Cd2AsBr [R-3m]
functional: GGA-PBE
formation energy: -0.32 eV atom⁻¹

Pb8S3Se5 [#6], (001)-plane biaxial strain: +0.8%
functional: optB88-vdW
remark: doubtful
hole effective mass (harmonic mean over directions): 0.142 m_0

LiZr4N4Cl4 [R-3m], -1.5% biaxial strain in the (0001) plane
functional: PBE+D3(BJ)
calculated Eg: 0.00 eV

HgTe [F-43m], +1.6% uniaxial strain along [110], other dimensions held
functional: LDA
E_strained − E_unstrained: 1.871 meV per atom
uniaxial stress σ (positive in tension): 1.082 GPa

3R-CaSi2, (0001)-plane biaxial strain: +2.4%
functional: GGA-PBEsol
softest optical mode frequency at q = 0 (negative if unstable): 164.3 cm-1

Pb2SSe [#166], uniaxial [1-100] strain of -0.5%
functional: PET-MAD-S 1.6 (machine-learned potential)
softest optical mode frequency at q = 0 (negative if unstable): 45.83 cm-1

Hf6CN5 [#12], +1.6% [100] uniaxial strain, lateral dimensions fixed
functional: PET-OMAD-S (machine-learned potential)
E_strained − E_unstrained: 4.783 meV per atom
uniaxial stress σ (positive in tension): 7.999 GPa

LiYAgP2 [#47], uniaxial [010] strain of -1%
functional: GGA-PBEsol
unit-cell parameter a: 3.861 Å
cell length b: 3.867 Å
c-axis lattice parameter: 5.588 Å
density ρ: 5.288 g/cm3
nearest-neighbor distance averaged over all atoms: 2.503 Å
shortest P–X distance (X in the first shell): 2.222 Å

KLiBi2O6 [#155], uniaxial [1-100] strain of -2%
functional: GGA-PBEsol
E_strained − E_unstrained: 2.494 meV per atom
uniaxial stress σ (positive in tension): -2.754 GPa

CdHgBe3Se5 [#44], uniaxial [100] strain of +1.2%
functional: vdW-DF2
hole effective mass (harmonic mean over directions): 0.320 m_0

TaMoS3Se [#156], (0001)-plane biaxial strain: -1%
functional: PBE+D3(BJ)
calculated Eg: 0.00 eV

SnTi2S6 [#164]
functional: rev-vdW-DF2
remark: without LO-TO splitting
highest phonon wavenumber at q = 0 (without LO–TO splitting): 369 cm-1

thiospinel FeCr2S4, under 10 GPa pressure
functional: GGA-PBEsol
largest on-site spin moment: 2.605 μ_B
observed: FeCr2S4 (Fd-3m) at ambient pressure: ordered moment 4.2 μB (powder, for Fe, neutron diffraction)

TaNb5N6 [#8], (001)-plane biaxial strain: +3%
functional: PET-OMAD-S (machine-learned potential)
E_strained − E_unstrained: 31.85 meV per atom
average of the two in-plane principal stresses (tension taken as positive): 15.57 GPa

W2Ag [#69]
functional: EAM (force field)
average volume per atom: 16.8 Å^3/atom

Li2HgSn [#216]
functional: GGA-PBEsol
average volume per atom: 18.9 Å^3/atom

ZnS [#194], NiAs-type starting geometry
functional: LDA
remark: doubtful: it includes the strain energy of another functional's geometry
energy relative to the P63/mmc phase: 25.80 meV per atom

NbW3S7Se [Pm]
functional: LDA
remark: doubtful: the average over energy may be far from the value at the Fermi level itself, and can even change the other way
electronic density of states near the Fermi level (within about 0.4 eV): 0.234 states/eV per atom

Ag3P [Pmm2]
functional: GGA-PBEsol
formation energy: 0.18 eV atom⁻¹

CoCu [#187]
functional: MACE-MPA-0 (machine-learned potential)
average volume per atom: 11.5 Å^3/atom

Mg4GeSiO8 [#216]
functional: GGA-PBEsol
hole effective mass (harmonic mean over directions): 2.063 m_0
G_Hill: 109.3 GPa
modulus of elasticity (Hill average): 271.8 GPa
C11: 301.1 GPa
C12: 113.6 GPa

Cs2AuMnCl6 [#164]
functional: GGA-PBE
average volume per atom: 30.2 Å^3/atom

SnSi7Ge8 [#6]
functional: GGA-PBE
calculated Eg: 0.32 eV

Ag3AuI4 [P3m1], -0.5% biaxial strain in the (0001) plane
functional: PBE+D3(BJ)
ε⊥ (normal to the (0001) plane): 0.350 %

MgZnAl4O8 [#216]
functional: PBE0@PBE
calculated minimum vertical band gap: 6.889 eV

BaSb2O6 [#162]
functional: GGA-PBEsol
remark: doubtful
hole effective mass (harmonic mean over directions): 2.610 m_0

InGaN2 [P3m1]
functional: PET-MAD-S 1.6 (machine-learned potential)
formation energy: -0.32 eV atom⁻¹

kyanite (Al2SiO5), under 4.5 GPa pressure
functional: r²SCAN
average volume per atom: 9.0 Å^3/atom
observed: Al2SiO5 (P-1) at ambient pressure: volume 9.14 Å³/atom (diffraction)

orthorhombic SnF2
functional: GGA-PBE
energy relative to the P41212 phase: -0.20 meV per atom

Pb2ZrNbO6 [#25]
functional: GGA-PBEsol
average volume per atom: 13.9 Å^3/atom

Ni4SiPd3 [Pm]
functional: PET-OMat-S (machine-learned potential)
remark: without LO-TO splitting
highest phonon wavenumber at q = 0 (without LO–TO splitting): 333 cm-1

GaInAsBi [#156]
functional: LDA
average volume per atom: 29.0 Å^3/atom